{"compound": "KInP2S7", "space_group": "C2", "method": "HSE06", "computed energy band gap [eV]": 3.20}
{"compound": "ScHSSe", "space_group": "Cmc21", "method": "rev-vdW-DF2", "harmonic average of the effective mass of holes over crystal directions [m0]": 0.481}
{"compound": "Fe2AsBr", "space_group": "R3m", "method": "MACE-MPA-0 (machine-learned potential)", "remark": "not the ground state; doubtful: it relaxed to a cell whose proportions differ from the given one's by over 8%", "stiffness matrix element C44 [GPa]": 17.95, "Hill-averaged Poisson ratio": 0.310, "longitudinal wave velocity of the polycrystalline aggregate [km s⁻¹]": 3.537, "polycrystalline transverse sound velocity [km s⁻¹]": 1.856, "elastic-constant Debye temperature T_D [K]": 232.1}
{"compound": "Bi₄SeSTe₄", "space_group": "C2/m, no. 12", "system": "C2/m chemical order, 67% hetero-pairs", "method": "rev-vdW-DF2", "cell volume per atom [A^3/atom]": 32.4}
{"compound": "Hf₅Ni₃", "space_group": "P4/mmm, no. 123", "system": "in the Ti₅Ni₃ lattice", "method": "PBEsol", "density of states N(E) averaged over approximately E_F ± 0.2 eV [states/eV per atom]": 0.800}
{"compound": "Co₃Ni₃GeSi₅", "space_group": "Pmm2, no. 25", "system": "-0.5% equibiaxial strain in (001)", "method": "r2SCAN", "net magnetization [μ_B/atom]": 0.14}
{"compound": "MoP", "space_group": "P6₃/mmc, no. 194", "system": "-1% equibiaxial strain in (0001)", "method": "PBEsol", "cell volume per atom [A^3/atom]": 14.0, "experiment": "unstrained MoP (P-6m2): volume 14.35 Å³/atom (diffraction)"}
{"compound": "hexagonal TaB₂", "method": "HSE12s", "computed energy band gap [eV]": 0.00, "experiment": "band gap 0 eV (metallic, no gap)"}
{"compound": "Zn₂SeTe", "space_group": "R3m, no. 160", "method": "PBEsol", "computed energy band gap [eV]": 0.51, "experiment": "ZnSe0.5Te0.5 (alloy, F-43m): band gap 2.12 eV"}
{"compound": "HfTiCo₂Ge₄", "space_group": "P4mm, no. 99", "method": "r2SCAN", "crystal density [g cm⁻³]": 8.801, "mean distance to the closest neighbouring atom [angstrom]": 2.517, "unit-cell edge length a [angstrom]": 3.741, "unit cell dimension c [angstrom]": 8.558, "⟨d_NN⟩ (Co site, 12-fold coordination) [angstrom]": 2.612}
{"compound": "AgAlSe₂", "space_group": "P4̄m2, no. 115", "system": "-3% equibiaxial strain in (001)", "method": "HSEsol", "computed energy band gap [eV]": 1.79, "experiment": "unstrained AgAlSe2 (I-42d): band gap 2.55 eV"}
{"compound": "Al3BiTe2", "space_group": "I4/mmm", "method": "PBEsol", "cell volume per atom [A^3/atom]": 24.6}
{"compound": "double perovskite Ba₂LuRuO₆", "method": "vdW-DF-cx", "net magnetization [μ_B/atom]": 0.29}
{"compound": "Zr₂SnSSe₅", "space_group": "Cm, no. 8", "system": "-0.8% equibiaxial strain in (001)", "method": "PET-MAD-S 1.6+D3(BJ) (machine-learned potential)", "energy relative to the unstrained structure [meV atom⁻¹]": 0.874, "half-trace of the in-plane stress tensor (compression negative) [GPa]": -0.745}
{"compound": "CsIH₆", "space_group": "R3̄m, no. 166", "method": "PET-MAD-S 1.6 (machine-learned potential)", "VRH shear modulus G [GPa]": 3.13, "E_VRH [GPa]": 7.83, "Hill-averaged Poisson ratio": 0.250}
{"compound": "Sr2IrAl2", "space_group": "C2/m", "method": "r2SCAN", "crystal density [g cm⁻³]": 5.253, "mean distance to the closest neighbouring atom [angstrom]": 2.812, "unit-cell edge length a [angstrom]": 12.08, "unit-cell edge length b [angstrom]": 4.313, "unit cell dimension c [angstrom]": 11.46, "lattice angle β of the conventional cell [deg]": 116.9}
{"compound": "Ni₃In", "space_group": "P6₃/mmc, no. 194", "system": "-2.4% [0001] uniaxial strain", "method": "PBEsol", "net magnetization [μ_B/atom]": 0.11}
{"compound": "C5H5ClIN", "space_group": "P21/m", "system": "-1.5% uniaxial strain along [001]", "method": "r2SCAN+D4", "remark": "doubtful", "m_e* [m0]": 2.84}
{"compound": "MnMoAs2", "space_group": "Pmn21", "system": "spins parallel", "method": "PBEsol", "unit-cell edge length a [angstrom]": 3.320, "unit-cell edge length b [angstrom]": 5.799, "unit cell dimension c [angstrom]": 6.319, "crystal density [g cm⁻³]": 8.209, "mean distance to the closest neighbouring atom [angstrom]": 2.452}
{"compound": "Ru₂RhAl", "space_group": "P4/mmm, no. 123", "method": "PET-OMat-S (machine-learned potential)", "VRH shear modulus G [GPa]": 76.13, "E_VRH [GPa]": 205.6, "stiffness matrix element C11 [GPa]": 391.0, "stiffness matrix element C12 [GPa]": 73.56, "stiffness matrix element C13 [GPa]": 210.7, "stiffness matrix element C33 [GPa]": 303.9}
{"compound": "Ca₃Ag₂Zn₂P₄", "space_group": "P3̄m1, no. 164", "method": "vdW-DF-cx", "remark": "doubtful: it includes the strain energy of another functional's geometry", "E_form [eV/atom]": -0.75}
{"compound": "TiSe₅", "space_group": "Cmcm, no. 63", "system": "(010) in-plane biaxial strain of +2.4%, no out-of-plane cell relaxation", "method": "r2SCAN+D3(BJ)", "reflectance at 589 nm [%]": 44.74, "n at 589 nm": 2.517, "imaginary part of the refractive index at 589 nm": 2.419, "n at 193 nm": 1.095, "imaginary part of the refractive index at 193 nm": 1.368}
{"compound": "HgS", "space_group": "I-4m2", "method": "PBEsol", "VRH shear modulus G [GPa]": 15.83, "E_VRH [GPa]": 43.67, "Hill-averaged Poisson ratio": 0.379, "longitudinal wave velocity of the polycrystalline aggregate [km s⁻¹]": 3.278, "polycrystalline transverse sound velocity [km s⁻¹]": 1.446, "elastic-constant Debye temperature T_D [K]": 165.1, "experiment": "HgS (cinnabar, P3121): longitudinal speed of sound 2.4 km/s, transverse speed of sound 1.27 km/s; HgS (phase not stated): Debye temperature 152 K (calorimetric, extrapolated to 0 K)"}
{"compound": "YSc3BN5", "space_group": "Imm2", "method": "BEEF-vdW", "E_form [eV/atom]": -1.08}
{"compound": "LaLuAl₂O₆", "space_group": "R32, no. 155", "method": "SevenNet-l3i5 (machine-learned potential)", "remark": "without LO-TO splitting", "highest-frequency Γ mode without LO–TO splitting [cm^-1]": 725}
{"compound": "CBr₂OS", "space_group": "P2₁/c, no. 14", "system": "in the CCl₂OS lattice", "method": "rVV10", "VRH shear modulus G [GPa]": 10.52, "E_VRH [GPa]": 27.77, "Hill-averaged Poisson ratio": 0.320}
{"compound": "UPt", "space_group": "Cmcm, no. 63", "system": "+2.4% equibiaxial strain in (001)", "method": "WC", "remark": "doubtful: a label or description may not fit the structure that was computed", "net magnetization [μ_B/atom]": 0.52, "experiment": "unstrained UPt (CrB type, Cmcm): saturation moment per atom 0.113 μB"}
{"compound": "HfTi2S4Se2", "space_group": "P-3m1", "method": "rev-vdW-DF2", "reflectance at 589 nm [%]": 37.32, "n at 589 nm": 3.238, "imaginary part of the refractive index at 589 nm": 1.644, "n at 193 nm": 1.556, "imaginary part of the refractive index at 193 nm": 1.568}
{"compound": "Mg₂ZnS₂Te", "space_group": "Cmc2₁, no. 36", "method": "PBEsol", "cell volume per atom [A^3/atom]": 24.3}
{"compound": "C2H6Br5SeTa", "space_group": "Cmc21", "method": "r2SCAN+D3(BJ)", "computed energy band gap [eV]": 2.25}
{"compound": "VCu8", "space_group": "I4/mmm", "method": "PBEsol", "remark": "not the ground state", "bulk modulus B [GPa]": 161}
{"compound": "CsRbLa₂O₄", "space_group": "P6̄m2, no. 187", "system": "-3% [11̄00] uniaxial strain", "method": "HSE06", "computed E_g (direct) [eV]": 4.370, "median energy of optical transitions [eV]": 10.61, "energy relative to the unstrained structure [meV atom⁻¹]": 8.055, "uniaxial stress (+ tensile, − compressive) [GPa]": -4.024}